Computed values

According to r2SCAN+rVV10//rev-vdW-DF2, AlIr(110) surface in Pm-3m, cubic (remark: not checked against measurements) has a work function Φ of 5.1 eV.
At the optB88-vdW//rev-vdW-DF2 level, AlRh(111) surface in Pm-3m, cubic (outer planes as cut: Al/Rh/Al/Rh at depths of 0.0/0.9/1.7/2.6 Å) (remark: not checked against measurements) shows a work function Φ of 4.6 eV.
According to r2SCAN+rVV10, the pseudomorphic Ta_2ML/W(110) surface (remark: the added element's arrangement is assumed) has a work function Φ of 5.2 eV.
According to PBEsol, Mo(901) surface in Im-3m, cubic (off-cut from (100), not reconstructed) (remark: not checked against measurements) has a work function Φ of 4.0 eV. In experiments on Mo (Im-3m), the work function is 4.39 eV (experimental value from the review of Kawano).
According to optB88-vdW//rev-vdW-DF2, TaSi2(10-11) surface in P6422, hexagonal (outer planes as cut: Si/Si/Si/TaSi at depths of 0.0/0.1/0.7/1.2 Å) (remark: not checked against measurements) has a work function Φ of 5.1 eV. Experiment gives TaSi2 (P6222) a work function of 4.71 eV (298 K).
According to r2SCAN+rVV10//rev-vdW-DF2, Al2Pt(210) surface in Fm-3m, cubic (outer planes as cut: Pt/Al2/Pt/Al2 at depths of 0.0/0.7/1.3/2.0 Å) (remark: not checked against measurements) has a work function Φ of 4.4 eV.
At the RPBE on rescaled PBEsol geometries level, Ru(01-14) surface in P63/mmc, hexagonal (off-cut from (0001), not reconstructed) (remark: not checked against measurements) shows a work function Φ of 4.3 eV. Measurements on Ru (hcp, P63/mmc) find a work function of 4.52 eV (photoelectric).
According to RPBE on r2SCAN+rVV10 geometries, clean Cu(111) has a work function Φ of 4.6 eV.
At the RPBE on rescaled PBEsol geometries level, the (6 -1 1) facet of AlRu in Pm-3m, cubic (unreconstructed, vicinal to Al-ended (100), third lowest-energy edge termination in PBEsol at midway chemical potentials, whose least coordinated atom is Al with 7 neighbours, with 1 fewer Al atom per period than the crystal and its terraces would have) (remark: not checked against measurements) shows a work function Φ of 3.7 eV.
At the r2SCAN+rVV10 level, Pb-doped Ir(111) with 0.25 ML Pb substituted in the surface layer (remark: the added element's arrangement is assumed) shows a work function Φ of 4.3 eV.
According to PBEsol, cleavage through a sheet of P on Co sites in the (0001) plane of Co in P63/mmc (4.78 P per nm² or 1 per 4 primitive cells of the plane, neutral cell, cut between atomic planes 1.98 Å apart, with P on the relaxed surface after cleaving) has a work function Φ (of the face with P) of 4.8 eV.
According to RPBE//rev-vdW-DF2, the (001) surface of Rh2Si in Pnma (outer planes as cut: Rh/Si/Rh/Rh at depths of 0.0/0.7/0.9/2.0 Å, axes: 5.5 × 3.9 × 7.4 Å) (remark: not checked against measurements) has a work function Φ of 4.5 eV.